DFT results

- VOCl (space group Pmmn), under +1.5% of biaxial strain in the (001) plane: LDA (remark: doubtful: it relaxed to a cell whose proportions differ from the given one's by over 8%) maximum local spin moment 2.088 Bohr magnetons [observed: unstrained VOCl (Pmmn): ordered moment 1.3 μB (for V, 2 K, neutron powder diffraction)]
- Sr2LaRuO6 (space group R-3): PBE (remark: not the ground state) maximum local spin moment 1.912 Bohr magnetons
- tapiolite FeO₆Ta₂ (100), 4.8 Å thick film: r2SCAN maximum local spin moment 3.566 Bohr magnetons
- beta-N₄Si₃, neutral nitrogen vacancy (V_N) (site 1 of 2), supercell of 28 atoms: PBE maximum local spin moment 0.051 Bohr magnetons
- strontium magnesium rhenium oxide Sr₂MgReO₆ (space group Fm3̄m): r2SCAN maximum local spin moment 0.463 Bohr magnetons
- ordered Ga₀.₅Al₀.₅Sb (space group P3m1), neutral antimony antisite on the gallium site (Sb_Ga) (site 3 of 3), supercell of 36 atoms: RPBE maximum local spin moment 0.001 Bohr magnetons
- chromium tantalum oxide CrTaO₄ (space group Pmn2₁): PBEsol maximum local spin moment 2.281 Bohr magnetons
- potassium iron chloride KFeCl₄ (space group P2₁/c): PBEsol maximum local spin moment 3.725 Bohr magnetons